First-principles data

cubic BaTiO3 (Pm-3m) / HSE06 / calculated band-gap energy 3.26 eV; vs measured: band gap 3.41 eV (thermal gap from high-temperature equilibrium conductivity (above 600 C), conductivity minimum vs PO2)
La$_{17}$GdO$_{24}$ICl$_5$ (#1) / r2SCAN / density ρ 5.46 g/cm³ / decomposition energy (negative if stable) 51 meV/atom / cohesive energy (E$_{coh}$) 6.60 eV per atom
Mg$_2$PtSi (#194) / r2SCAN / volume per atom 16.9 Å^3/atom; vs measured: volume 16.73 Å³/atom (diffraction)
VO$_2$F (#19) / HSE06 / calculated band-gap energy 3.00 eV
(21$\bar{3}$0)-oriented 2H delafossite AuAlO$_2$ surface / r2SCAN+rVV10 / γ$_{surf}$ 1.58 J m-2
(111)-oriented MgPt$_2$Sn$_3$ surface (#224) / r2SCAN / E$_{vac}$ − E$_F$ 4.18 eV
Li$_{12}$HgCd$_5$S$_{12}$ (#111) / HSE06 / calculated band-gap energy 2.63 eV
Hf2Ta4Rh5Ir2Sb7 (C2) / r2SCAN / density ρ 11.31 g/cm³ / decomposition energy (negative if stable) 28 meV/atom / cohesive energy (E$_{coh}$) 5.87 eV per atom
Fe$_2$RhAl$_2$ (#139) / r2SCAN (remark: the magnetic order is undecided) / maximum local moment m$_{max}$ 2.56 μB / magnetic polarization J 0.85 T / absolute value of the spin polarization at E$_F$ 41 % / min(E$_{non}$-FM) − E$_{FM}$ 1 meV per magnetic atom
ZrSn$_2$ (#180) / HSE06 / formation energy per atom -0.47 eV per atom
Au$_2$AlO$_2$ (#166) / r2SCAN / shear modulus G 52 GPa / tensile modulus 143 GPa
V$_{13}$In$_2$ (#123) / r2SCAN / maximum local moment m$_{max}$ 1.76 μB / magnetic polarization J 0.00 T / absolute value of the spin polarization at E$_F$ 0.00 %
Ca$_{16}$La$_7$Sb$_8$AsO$_{48}$ (#1) / r2SCANh / volume per atom 13.7 Å^3/atom
(0001)-oriented O3-LiCrO$_2$ surface / r2SCAN (remark: may be polar) / γ$_{surf}$ 2.59 J m-2
CsCeZnS3 (Cmcm) / r2SCAN / maximum local moment m$_{max}$ 1.00 μB / magnetic polarization J 0.00 T / min(E$_{non}$-FM) − E$_{FM}$ -1 meV per magnetic atom
RbBaTaO$_4$ (#129) / r2SCAN / density ρ 6.80 g/cm³ / decomposition energy (negative if stable) 1 meV/atom / cohesive energy (E$_{coh}$) 6.11 eV per atom
InVO$_3$ (#62) / r2SCAN+U / formation energy per atom -2.17 eV per atom
BaTiW$_{29}$Al$_4$Ge$_2$B$_{32}$ (#10) / r2SCAN / density ρ 13.07 g/cm³ / decomposition energy (negative if stable) 28 meV/atom / cohesive energy (E$_{coh}$) 7.02 eV per atom / density of states at the Fermi energy 0.29 per eV per atom
Rb$_2$PtH$_4$ (#136) / r2SCAN / volume per atom 20.7 Å^3/atom
ScTi$_3$C$_3$N (#129) / r2SCAN / bulk elastic modulus 246 GPa
Pt2InGa (P-6m2) / r2SCAN / net magnetization 0.00 μ_B/atom
Sc9Tl2B16 (P-6m2) / r2SCAN / weighted surface energy of the Wulff shape 0.90 J m-2 / area fraction of the dominant facet family in the Wulff shape 74 % / ECS flatness 5.99 / elongation of the equilibrium crystal shape 1 / formation energy E$_f$ of 5 nm NPs -0.665 eV per atom
SrPt$_4$P$_6$ (#15) / r2SCAN / formation energy per atom -0.93 eV per atom
VO (#59) / r2SCAN+U / shear modulus G 105 GPa / tensile modulus 264 GPa
(114)-oriented AcCuSb$_2$ surface (#139) / PBEsol / γ$_{surf}$ 0.84 J m-2
Cr$_5$Si (#65) / PBEsol / formation energy per atom -0.20 eV per atom
KNaMgSnSe4 (P-42c) / r2SCAN+rVV10 / shear modulus G 15 GPa / tensile modulus 39 GPa
BaInGeF (#129) / r2SCAN+rVV10 / density ρ 6.03 g/cm³ / decomposition energy (negative if stable) -1 meV/atom / cohesive energy (E$_{coh}$) 4.32 eV per atom / density of states at the Fermi energy 0.12 per eV per atom
La2Tm3Ru2 (P-1), (101) surface / PBEsol / γ$_{surf}$ 1.06 J m-2
Ge$_2$IrO$_6$ (#65) / r2SCAN / net magnetization 0.00 μ_B/atom
Os2HfSn (Fm-3m) / HSE06 / calculated minimum direct band gap 1.14 eV / calculated E$_g$ (with SOC) 0.81 eV
KSrSiTe$_3$ (#64) / r2SCAN / density ρ 3.91 g/cm³ / decomposition energy (negative if stable) 7 meV/atom / cohesive energy (E$_{coh}$) 3.46 eV per atom